First-principles data

GGA-PBEsol run on Pb2ZrSnO6 in I4mm finished: V/N = 14.1 Å^3/atom
r²SCAN run on rhombohedral Co1 Mo1 Si4 in No. 166, under 1.5 GPa finished: V/N = 14.0 Å^3/atom
LDA run on tetragonal Ba2 Nb1 O6 Sn1 in No. 123 finished: V/N = 13.9 Å^3/atom
rev-vdW-DF2 run on trigonal C5 Ge1 Si4 Sn2 in No. 156, -2% (0001) biaxial strain finished: V/N = 13.5 Å^3/atom
GGA-PBE run on t-hafnia finished: V/N = 11.0 Å^3/atom; vs experiment: HfO2 (P21/c): volume 11.53 Å³/atom (diffraction)
PET-OMAD-S (machine-learned potential) run on vacancy-ordered double perovskite cesium tin(IV) chloride in No. 225, -3% (110) biaxial strain finished: V/N = 29.7 Å^3/atom; vs experiment: unstrained Cs2SnCl6 (Fm-3m): volume 30.77 Å³/atom (diffraction)
PBE+D3(BJ) run on TaWS4 in P-6m2, -1% biaxial strain in the (0001) plane finished: V/N = 17.8 Å^3/atom
rev-vdW-DF2 run on trigonal C3 Ge1 Si4 in No. 156, under 1.5 GPa finished: V/N = 13.1 Å^3/atom
r²SCAN run on tetragonal tantala in No. 139 finished: V/N = 18.8 Å^3/atom; vs experiment: Ta2O5 (Pmmm): volume 12.73 Å³/atom (diffraction)
GGA-PBEsol run on monoclinic Cd6 S3 Se2 Te1 in No. 8 finished: V/N = 27.4 Å^3/atom
GGA-PBEsol run on La6ZnPbC2 in P4/mmm finished: V/N = 27.1 Å^3/atom
GGA-PBE run on rhombohedral B3 Cr17 Nd2 in No. 166 finished: V/N = 13.2 Å^3/atom
PET-MAD-S 1.6 (machine-learned potential) run on HfZrGe2O8 in I-4, +0.5% uniaxial strain along [110] finished: V/N = 10.4 Å^3/atom
GGA-PBE run on SiO2 in P6322 finished: V/N = 16.3 Å^3/atom; vs experiment: SiO2 (P3221): volume 12.56 Å³/atom (diffraction)
PBEsol+U run on orthorhombic Hf1 O8 Ti2 Zr1 in No. 21, -1.5% (001) biaxial strain finished: V/N = 12.6 Å^3/atom
PET-OMat-S (machine-learned potential) run on rhombohedral S4 Se3 Zn7 in No. 160 finished: V/N = 21.6 Å^3/atom